Benchmark for Tb4SiBr6 (Pbam)

Volume
- calculated, r²SCAN+rVV10: 33.29 Å³/atom
- expt.: 33.25 Å³/atom (293 K, diffraction)